Computed values

When a 2D form of ZrHf₃N₄Cl₄ (Cm, monoclinic) (2-layer slab) is calculated with PBE+D3(BJ), the E_vac − E_VBM is 6.56 eV. When neutral Pb_S in Pb₃SnSSe₂Te (Pmmm, orthorhombic) (supercell size: 32 atoms) is calculated with DFT-PBEsol, the avg. 1NN radial relaxation around the defect (+ outward, − inward) is 0.106 Å and the largest host-atom relaxation distance is 0.137 Å. We ran HSE06@PBE on strontium zincate (001) (Pnma, orthorhombic) (16.9 Å thin film) and found that its theoretical bandgap is 3.69 eV. As measured, SrZnO2 (Pnma) has a band gap of 3.95 eV (nanostructure, optical absorption edge). We ran DFT-PBEsol on GeTiN2O (P21) and found that its effective mass of electrons is 3.11 m_e. We ran DFT-r2SCAN on S substituting for Sb in IrSb3 (Im-3) (1 in 24) and found that its length of lattice vector a is 9.301 Å, its mean distance between the dopant and its 4 nearest neighbours is 2.736 Å and its per-atom volume change ΔV/V0 is -0.859 %. We ran DFT-PBE on rock-salt zirconium(III) nitride (Fm-3m, cubic) (remark: doubtful: it includes the strain energy of another functional's geometry) and found that its formation energy is -1.76 eV atom⁻¹. In experiments on it, the formation enthalpy is -366 kJ/mol, or -1.9 eV/atom (cubic). When lead(II) chromate (Cmmm, orthorhombic) is calculated with DFT-PBEsol, the formation energy is -1.33 eV atom⁻¹. When PbCrO4 (P21/c) is measured, the formation enthalpy is -1.61 eV/atom (298 K). When the (110) surface of In (Im-3m) (10.7 Å film) is calculated with DFT (LDA), the E_vac − EF is 4.02 eV. Experiment gives In (tetragonal, I4/mmm) a work function of 4.12 eV. When Al₂GaInP₃As (Cm, monoclinic) is calculated with GFN1-xTB (tight binding), the ΔH_mix relative to Ga₂Al₂P₃As (Cm) and In₂Al₂P₃As (Cm) is -42.00 meV per atom. We ran PET-OMat-S (machine-learned potential) on Al₂NbTi₃C₂ (11-20) (P3m1, trigonal) (7.7 Å thin film) and found that its surface energy σ is 2.36 J/m2. When a neutral Zr vacancy in ZrTa4C5 (R-3m) (40-atom cell, from the pure elements) is calculated with rev-vdW-DF2 (remark: doubtful: it includes the strain energy of another functional's geometry), the defect formation enthalpy ΔHf is 6.28 eV. When AlInAsSb (110) (P222₁, orthorhombic) (4.4 Å thin film) is calculated with PET-OMat-S (machine-learned potential), the surface energy σ is 0.36 J/m2. We ran DFT-PBEsol on Ni₄GeSi (100) (Pmn2₁, orthorhombic) (3.7 Å thin film) and found that its mean nearest-neighbour (NN) spacing is 2.359 Å, its height difference between the highest and lowest nuclei in the film is 2.404 Å and its min. internuclear distance is 2.291 Å. We ran PBE+D3 on Al₂In₃As₄Sb (11-20) (R3m, rhombohedral) (4.3 Å thin film) and found that its electron affinity χ is 3.47 eV. We ran PBE+D3(BJ) on rhombohedral antimony(III) iodide and found that its theoretical bandgap is 1.99 eV. In experiments on it, the band gap is 2.1 eV (single crystal, 295 K, optical absorption). We ran DFT-PBEsol on the (10-10) surface of hcp Ru (P63/mmc) (4.7 Å film) (remark: doubtful: it includes the strain energy of another functional's geometry) and found that its surface energy σ is 3.20 J/m2. When neutral V_Ta in Cu3Au-type Ir₃Ta (supercell size: 32 atoms) is calculated with DFT-PBEsol, the density of states within about 0.4 eV of the Fermi energy is 0.638 states/eV per atom. When GaAl2AsSb2 (P3m1) is calculated with DFT-PBE, the modulus of rigidity (Hill average) is 31.37 GPa, the polycrystalline Young's modulus (Hill) is 78.34 GPa, the elastic modulus C11 is 98.23 GPa, the elastic modulus C12 is 31.80 GPa, the elastic modulus C13 is 25.26 GPa and the elastic modulus C33 is 106.5 GPa. When Zn₈Se₃STe₄ (I-4m2, tetragonal) is calculated with Stillinger-Weber (force field), the modulus of rigidity (Hill average) is 32.30 GPa, the polycrystalline Young's modulus (Hill) is 85.22 GPa, the frequency of the highest optical mode at Γ in the computed cell is 402.1 cm⁻¹, the ΔH_mix relative to Zn₂SeTe (P-4m2) and Zn₂STe (P-4m2) is 1.543 meV per atom, the Poisson's ratio νH in the Hill approximation is 0.319 and the longitudinal wave speed cL in a polycrystal is 4.770 km/s. We ran r²SCAN+D3(BJ) on neutral V_Ti in Ti₂ZrN₃ (I4/mmm, tetragonal) (supercell size: 30 atoms) and found that its density of states within about 0.4 eV of the Fermi energy is 0.271 states/eV per atom. We ran optB88-vdW on MoSeTe (Pm, monoclinic) and found that its reciprocal of the direction-averaged inverse hole effective mass is 1.278 m_e. We ran DFT (LDA) on Sn₂TiS₆ (C2/m, monoclinic) and found that its formation energy is -0.78 eV atom⁻¹. We ran DFT-PBE on fcc palladium (001) (13.8 Å thin film) and found that its density of states within about 0.2 eV of the Fermi energy is 2.252 states/eV per atom. We ran DFT-PBEsol on L12 Pd3Au (Pm-3m) (remark: doubtful) and found that its density of states within about 0.4 eV of the Fermi energy is 1.199 states/eV per atom. When neutral V_Ga in CuAu-ordered GaInP₂ (P-4m2, tetragonal) (supercell size: 32 atoms) is calculated with DFT-PBE, the avg. 1NN radial relaxation around the defect (+ outward, − inward) is -0.119 Å and the largest host-atom relaxation distance is 0.163 Å. We ran PBE+D3(BJ) on InBi₂SbTe₆ (Cm, monoclinic) and found that its volume per atom is 32.2 Å3/atom. When neutral Cᵢ in rutile-type vanadium difluoride (supercell size: 24 atoms) is calculated with LDA+U (remark: doubtful), the theoretical largest Eg near the Fermi energy is 0.678 eV and the theoretical electronic gap between occupied and empty levels is 0.114 eV. When a (11-20)-oriented surface of stumpflite (PtSb) (4.2 Å thin film) is calculated with DFT-PBE, the mean nearest-neighbour (NN) spacing is 2.661 Å, the height difference between the highest and lowest nuclei in the film is 2.695 Å and the min. internuclear distance is 2.661 Å. We ran DFT-PBEsol on Ni_Ir in IrMo₃ (Pm-3n, cubic) (1 out of 8) and found that its density of states within about 0.4 eV of the Fermi energy is 1.060 states/eV per atom. We ran TPSS on neutral Brᵢ in iron tribromide (R-3, rhombohedral) (supercell size: 32 atoms) and found that its theoretical largest Eg near the Fermi energy is 0.352 eV and its theoretical electronic gap between occupied and empty levels is 0.000 eV. We ran HSE06@PBE on a 2D form of diantimony triselenide (Pnma, orthorhombic) (1 ML) and found that its electron affinity χ is 4.12 eV. As measured, Sb2Se3 (Pnma) has an electron affinity of 4.15 eV. When a 2D form of Sc₄Se₂Te₃S is calculated with DFT-PBEsol, the ΔE_mix vs. isostructural 2D Sc₂SeTe₂ and 2D Sc₂SeS₂ is 33.40 meV per atom.